## GaS, sheet, uniaxial ΔL/L0 = -1.5% along the in-plane direction orthogonal to a shortest lattice vector
PBE results
ionization energy: 6.14 eV

## tetragonal SnTiBa2O6 (P4/mmm, #123)
PBE results
density: 6.414 g/cm³
mean distance to the nearest neighbour: 2.192 Å
lattice constant a: 4.119 Å
lattice constant c: 8.197 Å
mean distance from the Ba site to its 12 nearest neighbours: 2.908 Å

## SnGe3 (P-3m1), +1.6% biaxial strain in the (0001) plane
GFN1-xTB (tight binding) results
lowest optical phonon at the zone centre (negative if imaginary): 31.15 cm⁻¹

## w-BN (P63mc, #186), ε_biax = -0.75% in the (0001) plane
PBE+D3(BJ) results
lowest optical phonon at the zone centre (negative if imaginary): 474.6 cm⁻¹
mean electronic relative permittivity: 4.599
expt.: unstrained BN (F-43m): electronic permittivity 4.46

## tetragonal NbP (I41md, #109)
PBE results
volume: 16.0 Å³/atom

## orthorhombic PdIrSi2 (Pmn21, #31)
MACE-MPA-0 (machine-learned potential) results
remark: without LO-TO splitting
top optical phonon: 376 cm-1

## tetragonal Au3Pd (I4/mmm, #139), -1.5% uniaxial deformation along [001]
r2SCAN results
calculated band gap: 0.00 eV

## zinc-blende SnC (F-43m), at 8 GPa
PBE results
volume: 15.6 Å³/atom

## In2BAs3 (P3m1)
PBE results
elastic Debye temperature: 247.1 K

## anatase-type SnO2, cell parameters taken from ZrO2
PBEsol results
remark: without LO-TO splitting
top optical phonon: 710 cm-1
expt.: unstrained SnO2 (rutile, P42/mnm): highest zone-centre phonon 777 cm⁻¹ (single crystal, B2g mode)

## orthorhombic AlTa3C4 (Cmmm, #65)
LDA results
calculated band gap: 0.00 eV

## orthorhombic SnPbSSe (Pmm2, #25), under +4.5% shear between [010] and [100]
SevenNet-l3i5 (machine-learned potential) results
energy relative to the unstrained cell: 2.089 meV/atom
shear stress: 0.532 GPa

## cubic BP
r2SCAN results
Poisson's ratio (Hill average): 0.119
Vickers hardness (empirical estimate): 26.19 GPa
longitudinal speed of sound in a polycrystal: 11.62 km/s
transverse speed of sound in a polycrystal: 7.645 km/s
elastic Debye temperature: 1098 K
expt.: Poisson's ratio 0.19, microindentation hardness 37 GPa (sphalerite, low-temperature form), Debye temperature 985 K

## C16 NiZr2, ε_biax = +2% in the (001) plane
EAM (force field) results
volume: 18.1 Å³/atom
expt.: unstrained NiZr2 (I4/mcm): volume 18.47 Å³/atom (diffraction)

## monoclinic TiZrO4 (C2, #5)
SevenNet-0 (machine-learned potential) results
volume: 26.6 Å³/atom

## rhombohedral Sn4Ni3Ir (R3m, #160)
PET-OMat-S (machine-learned potential) results
remark: without LO-TO splitting
top optical phonon: 216 cm-1